DFT results

ordered CuIn<sub>0.5</sub>Ga<sub>0.5</sub>O<sub>2</sub> in No. 10 by LDA → m<sub>e</sub>* 0.48 m_e
ordered Sr<sub>0.5</sub>Ca<sub>0.5</sub>AuSb in No. 8 by PET-OMAD-S (machine-learned potential) → maximum zone-centre vibrational frequency of the computational cell 181.6 1/cm
ordered Zn<sub>0.5</sub>Cd<sub>0.5</sub>Se<sub>0.75</sub>Te<sub>0.25</sub> in No. 6 by r2SCAN → cell volume per atom 27.2 Å3/atom
magnesium niobate (MgNb<sub>2</sub>O<sub>6</sub>) in No. 38 by HISS → computed band gap 6.06 eV [experimental value: MgNb2O6 (Pbcn): optical gap = 4.2 eV (single crystal, 15 K, optical absorption edge)]